DFT results

Within r2SCAN+D3(BJ), cubic antiperovskite Ca3SnO (under an applied pressure of 2 GPa) is found to have a volume of 21.4 Å³/atom. In the lab, Ca3SnO (Pm-3m) at ambient pressure shows a volume of 22.59 Å³/atom (diffraction).